DFT results

Calculations on a two-dimensional structure of WMoSe4 with r2SCAN (remark: without LO-TO splitting) yield a highest phonon wavenumber at q = 0 (without LO–TO splitting) of 342 1/cm.
With PBE, we obtain for Tl2ClBr (P4/mmm) (remark: without LO-TO splitting) a highest phonon wavenumber at q = 0 (without LO–TO splitting) of 126 1/cm.
Calculations on InGa5P3As3 (No. 156) with PET-OMat-S+D3(BJ) (machine-learned potential) (remark: without LO-TO splitting) yield a highest phonon wavenumber at q = 0 (without LO–TO splitting) of 374 1/cm.
Experiment gives GaSb (F-43m) a highest zone-centre phonon of 226 cm⁻¹ (by Raman scattering, on a bulk sample). With PBE, we obtain for GaSb (remark: without LO-TO splitting) a highest phonon wavenumber at q = 0 (without LO–TO splitting) of 210 1/cm.
As measured, GeO2 (P3221) has a highest zone-centre phonon of 960 cm⁻¹ (Raman). With PBEsol, we obtain for hexagonal GeO2 (remark: without LO-TO splitting) a highest phonon wavenumber at q = 0 (without LO–TO splitting) of 902 1/cm.
With rSCAN, we obtain for a two-dimensional structure of PtS2 (under an in-plane biaxial strain of +1.2%) (remark: without LO-TO splitting) a highest phonon wavenumber at q = 0 (without LO–TO splitting) of 332 1/cm.
In the lab, SiO2 (P3121) shows a highest zone-centre phonon of 1157 cm⁻¹ (1.5 K, infrared reflectivity fit). With PET-OMAD-S (machine-learned potential), we obtain for α-quartz SiO2 (remark: without LO-TO splitting) a highest phonon wavenumber at q = 0 (without LO–TO splitting) of 1125 1/cm.
Calculations on B2 NiAl (Pm-3m) (+1.6% biaxial strain in the (111) plane, other dimensions held) with PBEsol (remark: without LO-TO splitting) yield a highest phonon wavenumber at q = 0 (without LO–TO splitting) of 299 1/cm.
Calculations on Ga2TeSe (No. 160) (-1.5% equibiaxial strain in (0001)) with LDA (remark: without LO-TO splitting) yield a highest phonon wavenumber at q = 0 (without LO–TO splitting) of 300 1/cm.
Experiment gives Si0.5Ge0.5 (diamond-type random alloy, Fd-3m) a highest zone-centre phonon of 490 cm⁻¹ (film, 300 K, Raman scattering). Calculations on SiGe (No. 186) ((11-20) in-plane biaxial strain of -4.5%, no out-of-plane cell relaxation) with GFN1-xTB (tight binding) (remark: without LO-TO splitting) yield a highest phonon wavenumber at q = 0 (without LO–TO splitting) of 514 1/cm.
Experiment gives InN (F-43m) a highest zone-centre phonon of 457 cm⁻¹ (film, Raman scattering). Calculations on InN with LDA (remark: without LO-TO splitting) yield a highest phonon wavenumber at q = 0 (without LO–TO splitting) of 578 1/cm.
Experimentally, unstrained KNbO3 (R3m) has a highest zone-centre phonon of 600 cm⁻¹ (A1(TO) frequency). Calculations on rhombohedral KNbO3 (+2% [0001] uniaxial strain, lateral dimensions fixed) with PBE (remark: without LO-TO splitting) yield a highest phonon wavenumber at q = 0 (without LO–TO splitting) of 607 1/cm.
With SevenNet-l3i5 (machine-learned potential), we obtain for MgHgZnO3 (No. 156) (remark: without LO-TO splitting) a highest phonon wavenumber at q = 0 (without LO–TO splitting) of 487 1/cm.
Calculations on Ge5Si (No. 189) with PBE (remark: without LO-TO splitting) yield a highest phonon wavenumber at q = 0 (without LO–TO splitting) of 435 1/cm.
With PET-OMAD-S (machine-learned potential), we obtain for HfSiC2 (No. 160) (remark: without LO-TO splitting) a highest phonon wavenumber at q = 0 (without LO–TO splitting) of 771 1/cm.
With SevenNet-l3i5 (machine-learned potential), we obtain for Hf2Ti3O10 (No. 166) (remark: without LO-TO splitting) a highest phonon wavenumber at q = 0 (without LO–TO splitting) of 649 1/cm.